Calculated properties

## TaZrN (P4/nmm), (100) surface, 7.7 Å film
DFT (PBEsol) results
average nearest-neighbour interatomic distance: 2.115 Å
z$_{max}$ − z$_{min}$ of the slab's atomic positions: 6.145 Å
minimum interatomic distance: 1.987 Å

## In6SbAs2P3 (P31m), (10-10) surface, 6.5 Å film
DFT (r2SCAN) results
electron affinity χ: 4.2 eV

## Li$_{2}$BiNbO$_{6}$ (#146)
DFT (PBEsol) results
average volume per atom: 11 Å³ per atom

## SnGe$_{2}$SeTe$_{2}$ (#8), (010) surface, 4.2 Å slab
DFT (LDA) results
electron affinity χ: 4.0 eV

## ordered Mg$_{0.5}$Zn$_{0.5}$I$_{2}$ (#10), 2D slab, 2-layer stack
PBE+D3(BJ) results
VBM depth below vacuum: 6.2 eV

## zinc blende aluminum phosphide, (110) surface, 9.7 Å slab
DFT (PBE) results
VBM depth below vacuum: 5.7 eV

## Y$_{2}$ScAlN$_{4}$ (#166), (11-20) surface, 6.6 Å slab
DFT (PBE) results
average nearest-neighbour interatomic distance: 2.042 Å
z$_{max}$ − z$_{min}$ of the slab's atomic positions: 5.282 Å
minimum interatomic distance: 1.837 Å

## vacancy-ordered double perovskite Cs2PbCl6 (Fm-3m)
DFT (PBE) results
average volume per atom: 35 Å³ per atom
measured: volume 31.39 Å³/atom (diffraction)

## MgTiTa$_{2}$O$_{8}$ (#3), ruthenium at the tantalum position (6-fold site), 1/4 substitution
hybrid DFT (HSE06) results
computed E$_{gap}$ (HOMO-LUMO): 2.430 eV
total spin moment per cell: 3 μ_B
maximum atom-resolved spin moment: 1.577 μ_B

## ordered Cd$_{0.5}$Hg$_{0.5}$Te (#26), (110) surface, 4.0 Å slab
DFT (PBEsol) results
VBM depth below vacuum: 5.2 eV

## gamma-GaSe (R3m), As substituting for Se (site 2 of 2), 1 in 14
r2SCAN+D3(BJ) results
unit-cell edge length a: 3.777 Å
lattice constant c: 23.47 Å
mean distance between the dopant and its 3 nearest neighbours: 2.405 Å
ΔV$_{atom}$/V$_{atom}$: -1.202 %

## TiMnO3 (R3c)
LAK results
maximum atom-resolved spin moment: 4.385 μ_B
measured: ordered moment 3.9 μB (for Mn, 2 K, neutron diffraction)

## Si$_{2}$CGe (#156), boron at the carbon position, 1/9 substitution
DFT (PBEsol) results
remark: doubtful
substitution energy: -1.5 eV

## gallium arsenide, (110) surface, 4.1 Å slab
PET-MAD-S 1.6 (machine-learned potential) results
E$_{surf}$: 0.6 J m-2
measured: surface energy 0.86 J/m² (zinc-blende, (110) face)

## chalcopyrite magnesium germanium phosphide, antimony at the germanium position, 1/8 substitution
DFT (r2SCAN) results
unit-cell edge length a: 5.778 Å
lattice constant c: 10.77 Å
mean distance between the dopant and its 4 nearest neighbours: 2.588 Å
ΔV$_{atom}$/V$_{atom}$: 2.250 %

## WSiGe (Pmmn), (010) surface, 12.1 Å film
revPBE results
average DOS within approximately ±0.2 eV of the Fermi level: 0.640 states/eV per atom